First-principles data

With WC, we obtain for trigonal BaCd₂P₂ (P-3m1, no. 164) (-0.5% (11-20) biaxial strain) a computed minimum vertical band gap of 0.530 eV. Experimentally, unstrained BaCd2P2 (P-3m1) has a band gap of 1.46 eV (powder, photoluminescence).

Calculations on rock-salt AgCl (+4.5% shear deformation between [001] and [110]) with GW (G₀W₀@PBE) yield a computed minimum vertical band gap of 4.403 eV. As measured, unstrained AgCl (Fm-3m) has a smallest direct gap of 5.15 eV.

Calculations on K2ClBr (R-3m) (+1.5% uniaxial strain along [11-20]) with vdW-DF-cx yield a computed minimum vertical band gap of 4.800 eV.

With PBE, we obtain for rhombohedral Mg₂SSe (R-3m, no. 166) a computed minimum vertical band gap of 2.763 eV.

Calculations on rhombohedral RbLuPI (R3m, no. 160) (under an applied pressure of 4 GPa) with HSE06@PBE yield a computed minimum vertical band gap of 2.753 eV.

Calculations on monoclinic GeSi₃O₈ (C2/m, no. 12) (lattice fixed to that of SnSi₃O₈) with HSE06@PBE yield a computed minimum vertical band gap of 4.335 eV.

Calculations on monoclinic InGaAl₂O₆ (Cm, no. 8) with PW91 yield a computed minimum vertical band gap of 2.272 eV.

Calculations on cubic Hf₃TiO₈ (P-43m, no. 215) with PBEsol yield a computed minimum vertical band gap of 3.514 eV.

Calculations on a two-dimensional crystal of TlBr with HSE06@PBE yield a computed minimum vertical band gap of 3.792 eV.

With revTPSS, we obtain for trigonal HfSnS₄ (P-3m1, no. 164) a computed minimum vertical band gap of 1.677 eV.

With PBEsol, we obtain for monoclinic LaBrCl₂ (Pm, no. 6) (uniaxial [100] strain of +3%) a computed minimum vertical band gap of 3.633 eV.

With HSE06, we obtain for Ca2H2ClBr (P4mm) a computed minimum vertical band gap of 5.228 eV.

Calculations on γ-TaNO (+3% (001) biaxial strain) with HSE06@PBE yield a computed minimum vertical band gap of 3.666 eV. Experiment gives unstrained TaNO (C2/m) a smallest direct gap of 2.59 eV (powder, optical).

Calculations on MgCdZnO3 (P3m1) (+1% biaxial strain in the (11-20) plane) with HSE06@PBE yield a computed minimum vertical band gap of 2.613 eV.

With PBE0, we obtain for cubic ScF₃ (Pm-3m, no. 221) a computed minimum vertical band gap of 10.11 eV.

With WC, we obtain for 2H-ZnS (+2% (0001) biaxial strain, out-of-plane dimension fixed) a computed minimum vertical band gap of 1.772 eV. Experimentally, unstrained ZnS (2H, P63mc) has a band gap of 3.91 eV (2 K, gap at Gamma).

With HSE06@PBE, we obtain for SrIn2P2 (P63/mmc) (-3% uniaxial strain along [0001]) a computed minimum vertical band gap of 0.784 eV.

With PBEsol+D3(BJ), we obtain for MgHgCl4 (P-4m2) (at 4 GPa) a computed minimum vertical band gap of 2.470 eV.

With revPBE, we obtain for tetragonal ZrTiO₄ (I-4m2, no. 119) a computed minimum vertical band gap of 2.593 eV. When ZrTiO4 (alloy, Pbcn) is measured, the band gap is 3.65 eV (diffuse reflectance at room temperature).

With r²SCAN, we obtain for orthorhombic HfSnO₄ (Pnc2, no. 30) a computed minimum vertical band gap of 3.767 eV.

With HSE06@PBE, we obtain for orthorhombic In₃GaP₂As₂ (Amm2, no. 38) a computed minimum vertical band gap of 0.790 eV.

With HSE06@PBE, we obtain for hexagonal WS₂ (P6₃/mmc, no. 194) (+3% shear deformation between [11-20] and [0001]) a computed minimum vertical band gap of 2.361 eV. When unstrained WS2 (P63/mmc) is measured, the smallest direct gap is 1.97 eV (spectroscopic ellipsometry).

With HSEsol, we obtain for orthorhombic Pb₃HfTi₂O₉ (Cmmm, no. 65) (under an applied pressure of 8 GPa) a computed minimum vertical band gap of 3.233 eV.

Calculations on cubic KTaO₃ (Pm-3m, no. 221) with HSE06@PBE yield a computed minimum vertical band gap of 4.510 eV. Experimentally, KTaO3 (Pm-3m) has a smallest direct gap of 4.35 eV (single crystal, spectroscopic ellipsometry).